NbVN₂ (P-6m2); DFT-r2SCAN; mean atomic volume: 10 Å^3/atom
K₆Po₂Te (Immm); r²SCAN+rVV10; mean atomic volume: 47 Å^3/atom
Fe₂Si₂O₇ (C2/m); DFT-r2SCAN; mean atomic volume: 11 Å^3/atom
TiWGeC (P6₃mc); DFT-r2SCAN; mean atomic volume: 13 Å^3/atom
diyttrium tritelluride (Fddd); HSEsol; mean atomic volume: 34 Å^3/atom
ScMgH4 (P4/mmm); DFT-r2SCAN; mean atomic volume: 9 Å^3/atom
LiCu₃V₄O₁₂ (R3); DFT-r2SCAN; mean atomic volume: 10 Å^3/atom
Y₄Ir₇Si₆ (Im-3m); DFT-PBE; mean atomic volume: 17 Å^3/atom
sodium tin trifluoride (R-3); DFT-r2SCAN; mean atomic volume: 19 Å^3/atom
trifluoroarsine (Pnma); PBE+D3; mean atomic volume: 17 Å^3/atom
InTaS₂ (P6₃/mmc); DFT-r2SCAN; mean atomic volume: 21 Å^3/atom
ThI₃F (Cmc2₁); r²SCAN+rVV10; mean atomic volume: 36 Å^3/atom
Rb2HgTe2 (Ibam); r²SCAN+rVV10; mean atomic volume: 45 Å^3/atom
KNbTe₂ (P6₃/mmc); DFT-r2SCAN; mean atomic volume: 28 Å^3/atom
Rb₂NiFeO₄ (P222₁); r²SCAN+U; mean atomic volume: 17 Å^3/atom
AgIn₅Se₈ (P-42m); DFT-r2SCAN; mean atomic volume: 29 Å^3/atom [observed: volume 27.86 Å³/atom (diffraction)]
BaHfIr₅B₂ (P4/mmm); DFT-PBE; mean atomic volume: 17 Å^3/atom
NdTlSb₂ (Cmcm), nonmagnetic calculation; r²SCAN+rVV10; mean atomic volume: 32 Å^3/atom
FeNbI6 (P1); r²SCAN+U+rVV10; mean atomic volume: 36 Å^3/atom
Ra₂BiTaO₆ (R-3); DFT-HSE06; mean atomic volume: 16 Å^3/atom
SmO(OH) (P2₁/m); vdW-DF-cx; mean atomic volume: 12 Å^3/atom
LiBeSb (P6₃mc); DFT-r2SCAN; mean atomic volume: 17 Å^3/atom [observed: volume 16.78 Å³/atom (diffraction)]
praseodymium oxytelluride (I4/mmm); DFT-PBE; mean atomic volume: 22 Å^3/atom [observed: volume 21.16 Å³/atom (diffraction)]
La₃TlAs (Cmcm); DFT-r2SCAN; mean atomic volume: 34 Å^3/atom
TlPb₂ScS₄ (R-3m); r²SCAN+rVV10; mean atomic volume: 25 Å^3/atom
barium hexafluoroplumbate(IV) (R-3m); DFT-PBE; mean atomic volume: 17 Å^3/atom [observed: volume 15.08 Å³/atom (diffraction)]
NaTi3TeS4 (P21/m); DFT-r2SCAN; mean atomic volume: 20 Å^3/atom
Ba₃Au₂O₄Br₂ (I4/mmm); rev-vdW-DF2; mean atomic volume: 21 Å^3/atom
rubidium aluminate (P2/m); DFT-r2SCAN; mean atomic volume: 16 Å^3/atom [observed: RbAlO2 (Fd-3m): volume 15.47 Å³/atom (diffraction)]
CoThI₆ (R3); r²SCAN+U+rVV10; mean atomic volume: 40 Å^3/atom
IrBi₂ (Pnnm); DFT-r2SCAN; mean atomic volume: 25 Å^3/atom
ZrTaCoB₆ (Pmma); DFT-r2SCAN; mean atomic volume: 9 Å^3/atom